CdCl2-type FeCl2: calculated and measured properties

Cohesive energy. Measurements give 234 kcal/mol, or 3.38 eV per atom (298 K) and 3.47 eV per atom (heats of formation). Calculations give 3.66 eV/atom with r²SCAN+rVV10 and 3.52 eV/atom with DFT-r2SCAN.

Net moment. In the lab it is 1.467 μB (saturation moment per atom, single crystal, in a saturating field, 4.2 K, saturation magnetisation above the metamagnetic transition). Calculations give 1.333 μB/atom with DFT-PBE, 1.333 μB/atom with RPBE, 1.333 μB/atom with B3LYP and 1.333 μB/atom with BEEF-vdW.

Density. Experiment gives 3.16 g/cm³ (hexagonal, 298 K), 3.162 g/cm³ (298 K) and 3.1 g/cm³ (lawrencite). Calculations give 3.13 g/cm³ with DFT-r2SCAN.